Simulation summary

HgZnC4N4S4 [P1], P substituting for S, 1 in 8 / r²SCAN+D3(BJ)-ATM (remark: doubtful: the cell isn't fully relaxed) / substitution energy E_sub 1.59 eV
(11-20)-oriented Sn3TiSr surface [P63/mmc, #194], 13.8 Å thick layer / HISS / computed band-gap energy 0.00 eV
Cu3Ti5 [P4/mmm, #123], V_Cu⁰ (site 1 of 2), in the copper-rich limit, using a cell of 32 atoms / LDA (remark: doubtful: it includes the strain energy of another functional's geometry) / energy of formation 1.59 eV
FrAsH [C2/m, #12] / PBEsol / Voigt–Reuss–Hill shear modulus 6.13 GPa / aggregate Young's modulus Y (VRH) 15.54 GPa / Hill-averaged Poisson ratio 0.269 / polycrystalline longitudinal sound velocity 1.831 km/s / transverse wave speed cT in a polycrystalline solid 1.030 km/s
Tl5ScS4 [C2/m, #12], atomically thin sheet, number of layers: 1 / LDA (remark: doubtful: it includes the strain energy of another functional's geometry) / ΔEf -0.72 eV/atom
(100)-oriented Hg2CdSTe2 surface [Imm2, #44], 11.2 Å thick layer / HISS+SOC / ionization potential (IP) 5.61 eV
ScAsTe, (010) film, about 8 Å thick (on the ordered crystal's own axes), with P for the outermost As / HSE06 / ionization potential (IP) 4.63 eV
Mg2PtSn [P63/mmc] / r2SCAN / near-Fermi-level density of states (DOS, window half-width ≈ 0.2 eV) 0.186 states/eV per atom
(100)-oriented Ca8Sr4Ba surface [C2/m, #12], 12.6 Å thick layer / HSE06 (remark: doubtful: it includes the strain energy of another functional's geometry) / surface energy σ 0.48 J m-2
AlCo2SiGe2 [P-4m2, #115] / HSE06 (remark: doubtful: it includes the strain energy of another functional's geometry) / ΔH_mix relative to CoSiGe (P4/nmm) and CoAlGe (P4/nmm) -18.78 meV atom⁻¹
HfSe3 [P21/m, #11], Cu_Se (site 1 of 3), 1-in-24 replacement / rVV10 / near-Fermi-level density of states (DOS, window half-width ≈ 0.4 eV) 0.155 states/eV per atom
NiCoIr2, (100) slab, ~7 Å thick / PBEsol / electron work function 5.32 eV
TlNaSbCl6 [P312, #149] / PBEsol / near-Fermi-level density of states (DOS, window half-width ≈ 0.4 eV) 0.278 states/eV per atom
Sb4O5Cl2 [P21/c, #14], S_Cl, 1-in-8 replacement / HSE06 / cell parameter a 6.320 angstrom / b 5.163 angstrom / unit-cell parameter c 13.70 angstrom / mean dopant–nearest-neighbour distance 2.615 angstrom / atomic volume change ΔΩ/Ω0 -2.113 %
Ta2Hf2CN3 [P-3m1, #164], Mo_Ta, 1-in-8 replacement / r²SCAN+SOC / substitution energy E_sub 1.44 eV
(010)-oriented Bi2SSe2 surface [Pnma, #62], 6.1 Å thick layer / PBEsol / computed band-gap energy 1.19 eV
AuLa2LiO2Se2 [P-4m2, #115], Se_Au⁰, 32-atom supercell / HLE16 / M_tot per cell 1 μB / largest atomic spin magnetic moment 0.295 μB
PtMgAs [F-43m, #216] / PBEsol (remark: without LO-TO splitting) / maximum zone-center phonon frequency (no LO-TO splitting) 265 cm⁻¹
PtSn4S3Se7 [Cm, #8], atomically thin sheet, number of layers: 1 / SCAN+rVV10 (remark: doubtful) / electron affinity χ 5.07 eV
AlGaInAs3 [C2, #5], Sn_As (next to 1 Al, 1 Ga and 2 In), 1-in-18 replacement / MACE-MPA-0 (machine-learned potential) / substitution energy E_sub 1.18 eV
PtTe [P63/mmc], Mn substituting for Pt, 1 in 16 / r2SCAN / near-Fermi-level density of states (DOS, window half-width ≈ 0.4 eV) 0.504 states/eV per atom / spin polarisation in the vicinity of the Fermi level 0.45 % / M_tot per cell 4.345 μB / largest atomic spin magnetic moment 4.138 μB
(010)-oriented Zn5NiSc6 surface [Cmmm, #65], 20.8 Å thick layer / HISS / electron work function 3.93 eV
Al3Fe4V [P4/mmm, #123], Sn_Al (site 2 of 2), 1-in-12 replacement / optB86b-vdW / near-Fermi-level density of states (DOS, window half-width ≈ 0.4 eV) 0.798 states/eV per atom / largest atomic spin magnetic moment 0.647 μB
pyrite-type PbO2, Mg_Pb, Mg doping level: 25% / TASK / M_tot per cell 2 μB / largest atomic spin magnetic moment 0.244 μB
OsCoAcO6 [P312, #149], H_i⁰, 27-atom supercell / r²SCAN+rVV10 / near-Fermi-level density of states (DOS, window half-width ≈ 0.4 eV) 0.230 states/eV per atom / spin polarisation in the vicinity of the Fermi level 92.95 % / M_tot per cell 7 μB / largest atomic spin magnetic moment 1.349 μB
Ga3NiRh2Zr3 [P-62m, #189] / PET-OMat-S (machine-learned potential) (remark: without LO-TO splitting) / maximum zone-center phonon frequency (no LO-TO splitting) 224 cm⁻¹
(11-20)-oriented In5NP3As surface [R3m, #160], 6.1 Å thick layer / r2SCAN / ⟨dNN⟩ 2.418 angstrom / film thickness t from the outermost nuclear positions 4.933 angstrom / shortest nearest-neighbor distance 2.079 angstrom
ZnCaGe [P-6m2, #187] / r2SCAN / near-Fermi-level density of states (DOS, window half-width ≈ 0.4 eV) 0.223 states/eV per atom
NaHSe [Ama2, #40], P_Se, 1-in-16 replacement / r2SCAN / M_tot per cell 1 μB
ordered CdSe0.375Te0.625 [Cm, #8], Zn_Cd (site 5 of 5), 1-in-16 replacement / HSE06 / cell parameter a 9.018 angstrom / b 18.05 angstrom / unit-cell parameter c 7.810 angstrom / average distance from the impurity site to the 4 nearest atoms 2.636 angstrom / atomic volume change ΔΩ/Ω0 -1.239 %
paramontroseite VO2, Hf_V, 1-in-8 replacement / r²SCAN+D3(BJ)-ATM / spin polarisation in the vicinity of the Fermi level 99.45 % / M_tot per cell 7 μB
tetradymite-type Sb2SeTe2 [R-3m] / HSE06+D3(BJ) / computed widest gap in the density of states around EF 0.468 eV / computed ε(lowest unoccupied) − ε(highest occupied) 0.468 eV [experiment: band gap 0.34 eV (296 K, optical transmission)]